According to PBEsol, the (10-10) surface of CoNi2Zn [R-3m] (4.3 Å film) has a net spin moment of 0.68 μB/atom. According to PBEsol, DyVO₄ [#141] has a net spin moment of 0.83 μB/atom. According to SCAN, VGeO₄ [#109] has a net spin moment of 0.17 μB/atom. At the r2SCAN level, the (100) surface of CoPt2Ni [I4/mmm] (9.4 Å film) shows a net spin moment of 0.97 μB/atom. According to PBEsol+SOC, CrCoPt₂ [#139] (remark: not the ground state) has a net spin moment of 0.88 μB/atom. According to PBEsol, Fe2Co4PdPt5 [Cm] has a net spin moment of 1.21 μB/atom. At the HSEsol level, CoCu₇ [#11] shows a net spin moment of 0.25 μB/atom. At the vdW-DF level, the (101) surface of La3Cr2N6 [I4/mmm] (11.2 Å film) (remark: doubtful) shows a net spin moment of 0.17 μB/atom. According to PBEsol, L21 MnRu₂Ga (remark: not the ground state) has a net spin moment of 0.54 μB/atom. At the PBEsol+SOC level, a (101) film of NbPd (about 9 Å thick ({111} on the underlying cubic axes), with Mn for the outermost Nb) shows a net spin moment of 1.02 μB/atom. According to HSEsol, the (100) face of CaCoMnGe₂ [#119] (7.9 Å slab) has a net spin moment of 1.02 μB/atom. At the LDA level, the (100) face of UIr₂Ge₂ [#129] (6.2 Å slab) (remark: not the ground state) shows a net spin moment of 0.32 μB/atom. According to r²SCAN+rVV10, Mn2HfWO8 [Cmmm] (remark: not the ground state) has a net spin moment of 0.67 μB/atom. At the PBEsol level, the (010) surface of CrAl [Pnma] (4.1 Å film) (remark: doubtful) shows a net spin moment of 0.06 μB/atom. According to HSE03, the (100) face of Hf₂TiCrN₄ [#119] (8.8 Å slab) has a net spin moment of 0.43 μB/atom. According to SCAN+rVV10, MnB [I41/amd] has a net spin moment of 1.05 μB/atom. Measurements on MnB (Pnma) find a saturation moment per atom of 0.93 μB (VSM).